Computed values

Calculations on pyrite-type osmium(IV) sulfide (#205) (on the r2SCAN structure) with QSGW yield a computed minimum direct energy gap of 1.41 eV.

Calculations on FeTe2O5Br (#14) with PBE+U yield a Fe spin moment of 3.84 μ_B. As measured, it has an ordered moment of 4.02 μB (single crystal, for Fe, amplitude of incommensurate modulated moment, combined 1.8 K and 5 K data, neutron diffraction).

With r2SCAN meta-GGA, we obtain for BaMgF4 (Cmc21) an atomic volume of 14.4 Å³ per atom. In the lab, it shows a volume of 14.50 Å³/atom (200 K, diffraction).

Calculations on sillenite Bi12TiO20 with AM05 yield a polycrystalline shear modulus G of 29.7 GPa, a Young's modulus (isotropic average) of 75.1 GPa, an isotropic Poisson ratio ν of 0.265, an elastic stiffness c11 of 112 GPa, an elastic stiffness c12 of 23.7 GPa and an elastic stiffness c13 of 23.7 GPa. In experiments on it, the C11 is 112 GPa (295 K, piezoelectric resonance) and the C12 is 28 GPa (295 K).

With r2SCANh, we obtain for β-brass (CuZn) a K0 of 132 GPa. When it is measured, the bulk modulus is 116.2 GPa (298 K, adiabatic).

Calculations on B20 cobalt monosilicide with revTPSS yield an atomic volume of 10.5 Å³ per atom.

With revPBE, we obtain for InAlP2 (#122) a cell length a of 5.764 angstrom and a lattice constant c of 11.471 angstrom.

With vdW-DF3-opt2, we obtain for potassium iodide (KI) (#225) (remark: without LO-TO splitting) an ω_max(Γ) of 109 cm^-1. When KI (Fm-3m) is measured, the highest zone-centre phonon is 101 cm⁻¹ (film, far-infrared transmission).

With r2SCAN meta-GGA, we obtain for PbVO2(SeO3)F (#61) an energy of cohesion of 4.64 eV/atom.

Calculations on Ag5SbS4 (Cmc21) with r2SCAN-L yield a cell length a of 7.849 angstrom, a lattice parameter b of 12.401 angstrom and a lattice constant c of 8.850 angstrom. Experimentally, Ag5SbS4 (Cmc21) has a = 7.833, b = 12.458, c = 8.527 Å (single crystal, 293 K, single-crystal X-ray diffraction, on the paper's own axes).

Calculations on disodium sulfite (Na2SO3) (#147) with optB86b-vdW yield an atomic volume of 13.2 Å³ per atom. When it is measured, the volume is 13.10 Å³/atom (diffraction).

With revTPSS, we obtain for RbSc(SeO3)2 (P63mc) a cell length a of 5.649 angstrom and a lattice constant c of 12.537 angstrom. As measured, RbSc(SeO3)2 (P63mc) has a = 5.593, c = 12.233 Å (298 K, diffraction).

Calculations on UAl3 (Pm-3m) with r2SCAN meta-GGA yield a cell length a of 4.282 angstrom. In the lab, UAl3 (Pm-3m) shows a = 4.287 Å (cubic).

Calculations on MnIrSn (#216) with rev-vdW-DF2 yield a cell length a of 6.109 angstrom. Measurements on MnIrSn (F-43m) find a = 6.182 Å (diffraction).

With r2SCAN+D3, we obtain for weissbergite (TlSbS2) (P-1) a formation enthalpy of -0.42 eV/atom.

Calculations on dilithium metasilicate (Li2SiO3) (#36) (on the r2SCAN structure) with HSE06 with spin-orbit coupling yield a computed minimum direct energy gap of 7.50 eV.

With revPBE+D3, we obtain for GdPd3 (#221) an atomic volume of 16.7 Å³ per atom. As measured, GdPd3 (Pm-3m) has a volume of 16.98 Å³/atom (diffraction).

Calculations on terbium diboride (TbB2) (#191) with r2SCAN0 yield a cell length a of 3.298 angstrom and a lattice constant c of 3.887 angstrom. In experiments on it, a = 3.296, c = 3.889 Å (diffraction).

Calculations on Zr3Al (#221) with rVV10 yield a cell length a of 4.398 angstrom. When it is measured, a = 4.372 Å (Cu3Au type).

With B3LYP, we obtain for skutterudite iridium triantimonide an atomic volume of 26.3 Å³ per atom. As measured, IrSb3 (Im-3) has a volume of 24.73 Å³/atom (diffraction).

With RPBE, we obtain for LiYbW2O8 (P2/c) an atomic volume of 13.0 Å³ per atom. Measurements on LiYbW2O8 (P2/c) find a volume of 11.82 Å³/atom (diffraction).

Calculations on CrP4 (C2/c) with vdW-DF-cx yield a formation enthalpy of -0.35 eV/atom.

With r2SCAN+D4, we obtain for rhombohedral diantimony tritelluride a longitudinal sound velocity of 2.91 km/s, a transverse sound velocity of 1.73 km/s and a Debye characteristic temperature of 171 K. As measured, Sb2Te3 (R-3m) has a longitudinal speed of sound of 2.95 km/s (polycrystal, 300 K, resonant ultrasound), a transverse speed of sound of 1.75 km/s (polycrystal, 300 K, resonant ultrasound) and a Debye temperature of 160 K (approximate value).

Calculations on dipotassium magnesium dicarbonate (K2Mg(CO3)2) (#166) with rev-vdW-DF2 yield an elastic stiffness c33 of 62.7 GPa, an elastic stiffness c44 of 9.5 GPa and an elastic stiffness c66 of 59.0 GPa.

With TASK, we obtain for KInSe2 (#15) (on the r2SCAN+rVV10 structure) a computed energy band gap of 3.07 eV. When KInSe2 (C2/c) is measured, the band gap is 2.71 eV (film, UV/visible spectroscopy).

With vdW-DF2, Reuss's bound, as under hydrostatic pressure, we obtain for 2H-stannic sulfide a K0 of 22 GPa. In experiments on SnS2 (P-3m1), the bulk modulus is 29 GPa (berndtite, single crystal, isothermal, linear P-V fit to 5 GPa, static compression).

With G0W0 from HSE06, we obtain for indium trifluoride (InF3) (#167) (on the r2SCAN structure) a computed energy band gap of 9.06 eV. In the lab, InF3 (R-3c) shows a band gap of 8.2 eV.

With PET-OMat, harmonic, on a structure that the potential relaxed and DFT didn't, we obtain for inverse spinel diiron nickel tetraoxide (#74) (remark: without LO-TO splitting) an ω_max(Γ) of 674 cm^-1. Experimentally, NiFe2O4 (spinel, Fd-3m) has a highest zone-centre phonon of 700 cm⁻¹ (powder, Raman).

With r2SCANh, we obtain for L12 FeNi3 a Fe spin moment of 3.45 μ_B and a Ni spin moment of 0.96 μ_B. As measured, it has an ordered moment of 2.97 μB (Cu3Au type, for Fe, ordered, neutron diffraction) and an ordered moment of 0.62 μB (Cu3Au type, for Ni, ordered, neutron diffraction).

With r2SCAN meta-GGA, we obtain for pyrite-type cobalt diselenide a cell length a of 5.883 angstrom. As measured, it has a = 5.859 Å.

Calculations on Co2Al5 (#194) with LAK yield a cell length a of 7.651 angstrom and a lattice constant c of 7.570 angstrom. When it is measured, a = 7.656, c = 7.593 Å.

Calculations on YAlO3 (Pnma) with revPBE yield an ε∞ of 4.11. Experimentally, it has an electronic permittivity of 3.677 (orthorhombic distorted perovskite (Pbnm), single crystal, along a, 300 K, spectroscopic ellipsometry).